Computed values

At the hybrid DFT (HSE06) level, KLaS₂ [R-3m] (ε_[1-100] = +3%, uniaxial) shows an atomic volume of 29.6 Å^3/atom. In the lab, unstrained KLaS2 (R-3m) shows a volume of 28.79 Å³/atom (300 K, diffraction).